Calculated properties

At the r²SCAN level, Na2AlVO4 in P2/m (remark: not the ground state) shows a volume of 9.9 Å³ per atom. According to GGA-PBEsol, D1a Ni4W has a volume of 11.3 Å³ per atom. In the lab, it shows a volume of 11.67 Å³/atom (diffraction). At the r²SCAN+rVV10 level, CrO3Si in Pmma (remark: not the ground state) shows a volume of 11.9 Å³ per atom. At the GGA-PBEsol level, the Sm-Pt-Zn compound SmPt2Zn2 in P4/mmm shows a volume of 18.7 Å³ per atom.